Calculated properties

Task: estimate the r²SCAN shifted to the HSE06 gap result for LiCe2AgO2Te2 [P-4m2].
Answer: calculated absorption onset relative to the band gap 0.14 eV, direct absorption edge (α = 10 μm⁻¹) 4.38 eV, direct-transition absorption coefficient α(589 nm) 0.00 per μm and ideal PCE at 0.5 μm absorber thickness (direct transitions only) 8.5 %

Task: estimate the r²SCAN result for intermetallic Ta₃FeRu₂ [Cmmm, No. 65].
Answer: reflectivity (450 nm) 53 %, reflectivity (550 nm) 51 %, reflectivity (633 nm) 52 % and reflectivity (650 nm) 52 %

Task: estimate the r²SCAN result for intermetallic NiIrZnGa [F4̄3m, No. 216].
Answer: ε″ (interband, 3 eV) 11 and ε″ (interband, 5 eV) 5.9

Task: estimate the r²SCAN result for the barium nickel platinum silicide Ba₂NiPt₆Si [R3̄m, No. 166].
Answer: Re εr at 633 nm wavelength -1.0 and ε2 at 633 nm 19

Q: What does HSE give for NaBe2InF8 [C2/m]?
A: The calculated VBM–CBM gap is 6.88 eV.

Q: What does r²SCAN+rVV10 give for the silver tin selenide AgSn₃Se₄ [I4/mmm, No. 139]?
A: The mean interband ε″ (800–2500 nm) is 13.

Q: What does r²SCAN give for the scandium aluminum antimonide Sc₆AlSb₂ [P6̄2m, No. 189]?
A: The bandwidth of hyperbolic dispersion is 0.00 eV and the mean interband ε″ (800–2500 nm) is 21.

Task: estimate the r²SCAN+rVV10 result for C₄HF₃N₂O [P2₁/c, No. 14].
Answer: V/N 10.8 Å³ per atom
In the lab, it shows a volume of 11.40 Å³/atom (120 K, diffraction).

Task: estimate the r²SCAN result for KRbTeO₃ [P321, No. 150].
Answer: electron effective mass m* 1.40 mₑ

Q: What does r²SCAN+U give for the sodium copper molybdenum oxide Na₄CuMo₃O₁₂ [P1̄, No. 2]?
A: The average Bader volume per Na atom is 8.9 Å3, the average Bader volume per Cu atom is 9.4 Å3, the average Bader volume per Mo atom is 10.8 Å3 and the average Bader volume per O atom is 17.1 Å3.

Q: What does r²SCAN give for Ca2TiIrO6 [P21/c]?
A: The g(EF) is 0.39 per eV per atom.

Q: What does r²SCAN give for intermetallic Ca₂AuIn [P4/mmm, No. 123]?
A: The reflectivity (450 nm) is 44 %, the reflectivity (550 nm) is 53 %, the reflectivity (633 nm) is 66 % and the reflectivity (650 nm) is 69 %.